* Pd3NiAu2 in P4/mmm: PBEsol magnetization M 0.22 μB per atom
* Mg2SiGeO6 in P1, +1.5% uniaxial strain along [001]: r2SCAN cell parameter a 2.893 Å, unit-cell parameter b 5.926 Å, c 6.526 Å, volumetric mass density 3.829 g/cm³, average nearest-neighbour interatomic distance 1.770 Å, shortest Mg–neighbor distance in the first coordination shell 1.822 Å
* B4BiAsSb2 in Amm2: G0W0+BSE median optical excitation energy 4.705 eV
* Cs3K3H4F2 in C2: r2SCAN+D3(BJ)-ATM+SOC volume per atom 25.3 A^3/atom
* Si3GeC4 in Amm2: r2SCAN0 calculated E_gap 3.78 eV
* VMnGaC in P-6m2: PBEsol formation energy per atom -0.36 eV atom⁻¹
* La4In5O13 in Pbam: SevenNet-0 (machine-learned potential) GH 44.82 GPa, Young's modulus (Voigt–Reuss–Hill average) 120.4 GPa, Poisson's ratio (Hill) 0.343, longitudinal wave speed cL in a polycrystal 5.200 km s⁻¹, speed of sound (shear waves, polycrystal) 2.542 km s⁻¹, Debye temperature from elastic wave velocities 348.2 K
* Ni5InCu4Bi2 in Cm: PBEsol mean distance between the indium site and the 14 closest atoms 2.782 Å
* CrPt12Sn3 in P4/mmm, in the unit cell of CrNi12Sn3: PBEsol average nearest-neighbour interatomic distance 2.545 Å, mean distance between the platinum site and the 12 closest atoms 2.568 Å
* Sr3Ag2Zn2Sb4 in P-3m1, +6.75% shear strain between [1-100] and [0001]: r2SCAN average nearest-neighbour interatomic distance 2.914 Å, shortest Sr–neighbor distance in the first coordination shell 3.360 Å, longest Sr bond length in the first coordination shell 3.877 Å
* Y3ScGa2Se6 in Cm, biaxial ε∥ = +1.6%, (100) plane: HISS volume per atom 24.9 A^3/atom
* AuRh7 in Fm-3m: r2SCAN volume per atom 14.2 A^3/atom
* SrCu2O2 in I4_1/amd, biaxial ε∥ = +1%, (110) plane: GW (G₀W₀@r2SCAN) calculated lowest direct bandgap 2.452 eV; vs experiment: unstrained SrCu2O2 (tetragonal, I41/amd): band gap 3.3 eV (direct)
* C6H22Br4N2Sn in P-1: DSH calculated E_gap 6.90 eV
* Rb2GeBr3Cl2I in Cm, 60% unlike-species pairs, Cm ordering: HSE06 median optical excitation energy 7.949 eV
* MnCo2Pt5Ni2 in P2/m: PBEsol mean distance between the manganese site and the 12 closest atoms 2.660 Å
* BAlPSb in I2_12_12_1: HSE06 calculated E_gap 0.84 eV
* Ti2TaSn in P4_2/mmc, biaxial ε∥ = -1%, (001) plane: HSE06 electronic density of states near the Fermi level (within about 0.2 eV) 1.315 states/eV per atom, strain energy 3.029 meV atom⁻¹, mean in-plane stress (negative in compression) -2.676 GPa
* scheelite-type LuVO4 in I41/a, +1.6% biaxial strain in the (001) plane: HSE06 strain perpendicular to the (001) plane -1.407 %
* Nb2VN3 in Cm: PBEsol electronic density of states near the Fermi level (within about 0.4 eV) 0.297 states/eV per atom
* Cs2InBiI6 in R3, on the lattice of Rb2InBiI6: MS2 calculated E_gap 0.74 eV
* LaY5Sc2O12 in P1, at 9 GPa: r2SCAN calculated E_gap 5.15 eV
* Sc3BiO in Pm-3m: r2SCAN volumetric mass density 6.587 g/cm³, average nearest-neighbour interatomic distance 2.433 Å, cell parameter a 4.493 Å, mean distance between the bismuth site and the 12 closest atoms 3.177 Å
* Mg2SnCdSe4 in C2/m, on the lattice of Mg2SnZnSe4: PBEsol (remark: doubtful: the gap is so narrow that the bands may be crossed or inverted) calculated E_gap 0.10 eV
* YPb3 in Pm-3m: PET-OMAD-S (machine-learned potential) volume per atom 27.8 A^3/atom; vs experiment: volume 28.05 Å³/atom (diffraction)
* Mg2Zn2SSe2Te in Amm2: PBEsol onset of the high-absorption region (α ≥ 10/μm) 2.922 eV, reflectivity R(λ = 589 nm) 22.61 %, index of refraction at 589 nm 2.810, extinction coefficient κ (λ = 589 nm) 0.082, index of refraction at 193 nm 2.231, extinction coefficient κ (λ = 193 nm) 1.966
* InGaTeS in R3m, 100% unlike-species pairs, Cm ordering: LDA (remark: doubtful: it includes the strain energy of another functional's geometry) ΔE relative to the Pm ordered structure (100% unlike pairs) -17.05 meV atom⁻¹
* SrCa3V2O8 in Amm2: PBEsol magnetization M 0.11 μB per atom
* Ba3ZnAs2O in P4/mmm, at 2 GPa: PBEsol median optical excitation energy 3.326 eV
* Pb4SnSTe4 in I4/mmm, uniaxial strain ε = -0.8% along [001]: r2SCAN strain energy 0.798 meV atom⁻¹, uniaxial tensile stress (negative in compression) -0.954 GPa
* BaNiGe2 in Cmcm, on the lattice of BaNiSn2: LDA calculated E_gap 0.00 eV
* Ni3Te4 in C2/m: PET-MAD-S 1.6 (machine-learned potential) volume per atom 20.5 A^3/atom